AlBiGaScO₆ [R3] was studied in r²SCAN, where its volume equals 10.9 Å3/atom.

Within GGA-PBEsol, SiGe₃O₈ [C2] is found to have a volume of 14.7 Å3/atom.

When TiO2 (P21/c) is measured, the volume is 8.68 Å³/atom (diffraction). Within GGA-PBEsol, baddeleyite-type TiO2 [P21/c] is found to have a volume of 9.6 Å3/atom.

the lanthanum platinum germanide LaPtGe [I4₁md] was studied in GGA-PBE, where its volume equals 23.3 Å3/atom.

Within GFN1-xTB (tight binding), Ga₂PAs [Pm] is found to have a volume of 23.2 Å3/atom.

Within PET-MAD-S 1.6 (machine-learned potential), intermetallic BaCu [P6₃/mmc] is found to have a volume of 34.8 Å3/atom.

Within GGA-PBEsol, niobium monophosphide [P6̄m2] is found to have a volume of 15.6 Å3/atom.

Hg4ZnTe5 [P1] was studied in Stillinger-Weber (force field), where its volume equals 32.6 Å3/atom.

Within WC, W2Ag [Fmmm] is found to have a volume of 16.2 Å3/atom.

Within GGA-PBE, Ga₄In₄As₇P [Pm] is found to have a volume of 26.1 Å3/atom.

the barium strontium platinum antimonide Ba₂SrPt₃Sb₃ [R32] was studied in GGA-PBE, where its volume equals 30.1 Å3/atom.

intermetallic TaTi₃ [Fm3̄m] was studied in LDA (remark: doubtful), where its volume equals 16.1 Å3/atom.

MgCdZn3Se5 [R3m] was studied in PET-MAD-S 1.6 (machine-learned potential), where its volume equals 24.6 Å3/atom.

WTi₃CN [C2] was studied in PET-MAD-S 1.6 (machine-learned potential), where its volume equals 12.6 Å3/atom.

Experimentally, VCu3S4 (P-43m) has a volume of 19.59 Å³/atom (diffraction). Within BLYP, sulvanite VCu₃S₄ [P4̄3m] is found to have a volume of 21.7 Å3/atom.

Within GGA-PBEsol, NiCuAl2 [P4/mmm] is found to have a volume of 12.3 Å3/atom.

Measurements on FeS (P4/nmm) find a volume of 17.03 Å³/atom (298 K, diffraction). Within PBE+D3(BJ), FeS [P4/nmm] is found to have a volume of 15.6 Å3/atom.

Within PET-OMAD-S (machine-learned potential), the barium strontium silicide BaSrSi₄ [I4̄m2] is found to have a volume of 23.4 Å3/atom.

Within MACE-MPA-0 (machine-learned potential), Zn₃Ba₃As₂TeO₁₄ [P321] is found to have a volume of 15.7 Å3/atom.

Bi₂Br₃I₃ [Cm] was studied in PBE+D3(BJ), where its volume equals 39.4 Å3/atom.

Within GGA-PBE, GaInAsSb [R3m] is found to have a volume of 30.1 Å3/atom.

Experiment gives Ta (Im-3m) a volume of 18.06 Å³/atom (diffraction). Ta [Im-3m] was studied in GGA-PBE, where its volume equals 18.3 Å3/atom.

When Cu2NiSn (Fm-3m) is measured, the volume is 13.26 Å³/atom (diffraction). Within AM05, intermetallic Cu₂NiSn [P2₁/m] is found to have a volume of 13.4 Å3/atom.

Within GGA-PBE, TiRuO4 [Cmmm] is found to have a volume of 10.8 Å3/atom.